Simulation summary

[HSE06] In3AuLa [#107]: bulk modulus K = 71 GPa
[AM05] Pd2CuNiIn4Bi2 [P3m1], 1 + 1 superlattice: D(E) averaged from about 0.4 eV below to about 0.4 eV above EF = 0.437 states/eV per atom
[PBEsol] ordered MgZr0.5Ti0.5O3 [#146], periodic 1/1 multilayer: atomic volume = 10.8 Å³/atom
[HSE06] PdB [#62]: calculated band gap = 0.00 eV
[r²SCAN] Cu3KCsRbP2 [#166], periodic 2/2 multilayer: atomic volume = 26.1 Å³/atom
[HSE06] ordered Ti2Al0.5Ga0.5O [#187], periodic 1/1 multilayer: atomic volume = 12.6 Å³/atom
[PET-OMat-S (machine-learned potential)] NiCoMo2 [#25]: atomic volume = 13.0 Å³/atom
[HSE06+D3] MgCaSbI, 2D sheet, parallel-stacked bilayer, I on top of Sb: CBM depth below vacuum = 3.49 eV
[MACE-MPA-0 (machine-learned potential)] Zn3Ir3Co2 [Pmmm], 1 + 1 superlattice: GH = 55.35 GPa, E_Hill = 151.2 GPa, Poisson's ratio (Voigt–Reuss–Hill average) = 0.365, vL (polycrystal) = 4.357 km/s, polycrystalline transverse sound velocity = 2.006 km/s, ΘD (elastic) = 283.0 K
[r²SCAN] PbInTi4 [#12], periodic 2/2 multilayer: formation energy = -0.16 eV per atom
[r²SCAN] Pt2Ag3Ti3 [#166], periodic 2/2 multilayer: formation energy = -0.33 eV per atom
[r²SCAN] MnZrGeC [#187] (remark: doubtful): formation energy = -0.42 eV per atom
[HSE06] SnPbSe2, 2D sheet, two monolayers stacked with a 180° twist, lead above selenium (remark: doubtful): workfunction = 5.50 eV
[SevenNet-l3i5 (machine-learned potential)] K4Sn2Ge2As2SbP [Cm], 1 + 1 superlattice: formation energy = -0.34 eV per atom
[MS1] VSeS [#164], periodic 4/4 multilayer: net spin moment = 0.34 Bohr magnetons per atom
[mBEEF] LaPtAuZn2 [P4/nmm]: D(E) averaged from about 0.4 eV below to about 0.4 eV above EF = 0.560 states/eV per atom
[HSE06] ordered Al0.5Ga0.5N [#160], periodic 1/1 multilayer: calculated band gap = 4.08 eV
[LDA] Ga2Pt4VZr [#164], periodic 2/2 multilayer: formation energy = -0.74 eV per atom
[r²SCAN] AuCsSe [#63]: electron band mass = 0.37 m_0
[HSE06] SnAt2, 2D sheet, bilayer, 180° twist, At on top of At: calculated band gap = 1.92 eV
[HSE06] MoFeIr2 [P4/mmm]: calculated band gap = 0.00 eV
[HSE06] AuAgK2Rb2P2 [#5], periodic 1/1 multilayer: formation energy = -0.42 eV per atom
[PBEsol] ZnNi4Ta [#216]: bulk modulus K = 223 GPa
[r²SCAN] Co5W [#65]: D(E) averaged from about 0.4 eV below to about 0.4 eV above EF = 0.906 states/eV per atom, spin polarization near the Fermi level = -45.99 %, maximum spin magnetic moment on a single atom = 1.552 μB
[HSE06] SnCeO4 [#166], periodic 2/2 multilayer: calculated band gap = 2.84 eV
[LDA] NbTaS [#99], periodic 1/1 multilayer (remark: doubtful: it includes the strain energy of another functional's geometry): formation energy = -0.79 eV per atom
[PBEsol] BiTaTi [#129]: bulk modulus K = 133 GPa
[HISS] AuAgTi2 [#25], periodic 3/3 multilayer: calculated band gap = 0.00 eV
[PET-OMat-S (machine-learned potential)] Pt2CoFe3 [#10]: bulk modulus K = 205 GPa
[r2SCAN+rVV10] NiCuCo2Mo4 [#25], periodic 1/1 multilayer: formation energy = 0.15 eV per atom
[r²SCAN] hexagonal SnNi3: unit-cell parameter a = 5.250 angstrom, unit-cell parameter c = 4.210 angstrom, mass density = 9.741 g/cm3, mean nearest-neighbour distance = 2.541 angstrom, average distance d_avg from Sn to the 12 nearest atoms = 2.629 angstrom; vs observed: a = 5.295, c = 4.247 Å (diffraction)
[HSE06] GaPd [#221]: formation energy = -0.75 eV per atom; vs observed: GaPd (P213): formation enthalpy = -143.2 kJ/mol (powder, direct synthesis calorimetry)